Simulation summary

[PBEsol] rock-salt YN in Fm-3m, #225, uniaxial strain ∥ [001]: +0.75%: V/N = 14.4 A^3/atom; vs experimental value: unstrained YN (Fm-3m): volume 14.65 Å³/atom (diffraction)